{"compound": "h-BN", "space_group": "P6₃/mmc, No. 194", "method": "GW (G₀W₀@PBE)", "calculated smallest direct gap [eV]": 5.145, "measured": "BN (hexagonal (layered), P63/mmc): smallest direct gap = 6.42 eV (film, 300 K, photocurrent excitation spectroscopy)"}
{"compound": "spinel CoRh₂O₄", "system": "6 GPa", "method": "GGA-PBE", "V/N [Å3/atom]": 10.8}
{"compound": "FeCoSi₄", "space_group": "R3̄m, No. 166", "system": "uniaxial strain ε = -2.4% along [11̄00]", "method": "GGA-PBEsol", "V/N [Å3/atom]": 12.6}
{"compound": "Cs₂CuSbF₆", "space_group": "P4/mmm, No. 123", "system": "10 GPa", "method": "GGA-PBEsol", "remark": "doubtful", "shortest Cu nearest-neighbour distance [Å]": 2.094}
{"compound": "ordered Hf₀.₅Zr₀.₂₅Ti₀.₂₅Se₂", "space_group": "I4̄2m, No. 121", "method": "GGA-PBEsol", "V/N [Å3/atom]": 22.9}
{"compound": "lithium niobite (LiNbO₂)", "system": "(112̄0) biaxial strain, ε = +0.5%", "method": "GGA-PBEsol", "min. optical phonon freq. at Γ (imag. as negative) [cm^-1]": 67.20, "direction-averaged optical dielectric constant": 8.528, "isotropically averaged refractive index n(λ → ∞)": 2.920}
{"compound": "W₂MoReTe₈", "space_group": "Pm, No. 6", "method": "GGA-PBE", "remark": "doubtful: it includes the strain energy of another functional's geometry", "formation energy from the elements [eV/atom]": -0.04}
{"compound": "orthorhombic perovskite SrZrO₃", "space_group": "Pnma, No. 62", "method": "SevenNet-l3i5 (machine-learned potential)", "V/N [Å3/atom]": 14.3, "measured": "volume = 13.79 Å³/atom (diffraction)"}
{"compound": "MnFeP", "space_group": "P4/nmm", "method": "PET-OMat-S (machine-learned potential)", "V/N [Å3/atom]": 11.5}
{"compound": "CoNiB", "space_group": "Ima2", "method": "PW91", "DOS near E_F (about ±0.2 eV) [states/eV per atom]": 1.006, "spin polarization near E_F [%]": -33.90, "highest spin moment of any atom [μB]": 0.393}
{"compound": "PtTe₂", "space_group": "P3̄m1, No. 164", "method": "LDA", "DOS near E_F (about ±0.2 eV) [states/eV per atom]": 0.410}
{"compound": "Cs2SiSe4", "space_group": "C2/m", "method": "r2SCAN0", "calculated smallest direct gap [eV]": 3.803}
{"compound": "RbVMnO6", "space_group": "Imma", "system": "+2.25% biaxial strain in the (100) plane", "method": "LDA", "V/N [Å3/atom]": 12.8}
{"compound": "perovskite Sc₃AlN", "method": "r²SCAN", "DOS near E_F (about ±0.2 eV) [states/eV per atom]": 0.460}
{"compound": "TiO₂(B)", "method": "PBEsol0", "calculated VBM–CBM gap [eV]": 5.11, "measured": "band gap = 3.15 eV (bronze, TiO2(B))"}
{"compound": "Fe₅Co₂Pd₂Ni", "space_group": "Amm2, No. 38", "method": "SCAN", "DOS near E_F (about ±0.2 eV) [states/eV per atom]": 0.649, "spin polarization near E_F [%]": -60.98, "highest spin moment of any atom [μB]": 3.143}
{"compound": "LuCuNCl", "space_group": "P3m1", "method": "HSE", "calculated smallest direct gap [eV]": 3.824}
{"compound": "YScGaN₃", "space_group": "P3m1, No. 156", "system": "(0001) biaxial strain, ε = -1.2%", "method": "SevenNet-l3i5 (machine-learned potential)", "E_strained − E_unstrained [meV atom⁻¹]": 4.174, "average of the two in-plane principal stresses (tension taken as positive) [GPa]": -4.679}
{"compound": "MgGeN₂", "space_group": "P3m1, No. 156", "system": "(0001) biaxial strain, ε = -1.5%", "method": "PBE+D3(BJ)", "remark": "without LO-TO splitting", "highest Γ-point phonon frequency [cm^-1]": 825}
{"compound": "GaIn₂Sb₂As", "space_group": "P3m1, No. 156", "method": "optB86b-vdW", "V/N [Å3/atom]": 31.5}
{"compound": "CaAl₂Ge₂", "space_group": "P3̄m1, No. 164", "method": "revTPSS", "DOS near E_F (about ±0.2 eV) [states/eV per atom]": 0.120}
{"compound": "BiSb3Te6", "system": "sheet, +1% biaxial strain in its plane", "method": "PBE+D3(BJ)", "E_strained − E_unstrained [meV atom⁻¹]": 1.566, "mean in-plane 2D stress (positive = tensile) [N/m]": 0.760}
{"compound": "ZrMoN2", "space_group": "P-3m1", "system": "on the lattice of NbMoN2", "method": "WC", "DOS near E_F (about ±0.2 eV) [states/eV per atom]": 0.281}
{"compound": "A15 V₃Si", "space_group": "Pm3̄n, No. 223", "system": "(001) biaxial strain, ε = +1%", "method": "MACE-MPA-0 (machine-learned potential)", "V/N [Å3/atom]": 12.8, "measured": "unstrained V3Si (Pm-3n): volume = 13.03 Å³/atom (diffraction)"}
{"compound": "In2GaPAs2", "space_group": "Imm2", "system": "+1% biaxial strain in the (100) plane", "method": "GGA-PBEsol", "calculated VBM–CBM gap [eV]": 0.00}
{"compound": "Cu₂ScAlO₄", "space_group": "P2/m, No. 10", "method": "SevenNet-0 (machine-learned potential)", "bulk modulus [GPa]": 138}
{"compound": "Li₄InVO₆", "space_group": "Cm, No. 8", "method": "PET-OMat-S (machine-learned potential)", "V/N [Å3/atom]": 12.1}
{"compound": "MnCoPtNi", "space_group": "Pmmm, No. 47", "system": "(001) biaxial strain, ε = +3%", "method": "r²SCAN", "magnetic moment per atom [μ_B/atom]": 1.72}
{"compound": "ordered GaTe₀.₅Se₀.₅", "system": "two-dimensional structure", "method": "GGA-PBEsol", "calculated smallest direct gap [eV]": 1.262}
{"compound": "SrRuO₃", "space_group": "P4/mbm, No. 127", "method": "GGA-PBE", "V/N [Å3/atom]": 12.5, "measured": "SrRuO3 (Pnma): volume = 12.08 Å³/atom (diffraction)"}
{"compound": "ScBN2", "space_group": "C2/m", "system": "on the lattice of AlBN2", "method": "vdW-DF-cx", "calculated VBM–CBM gap [eV]": 0.76}
{"compound": "ordered Mg₀.₅Zn₁.₅BeSe₃", "space_group": "P31m, No. 157", "method": "GGA-PBE", "electron effective mass m* [m_0]": 0.16}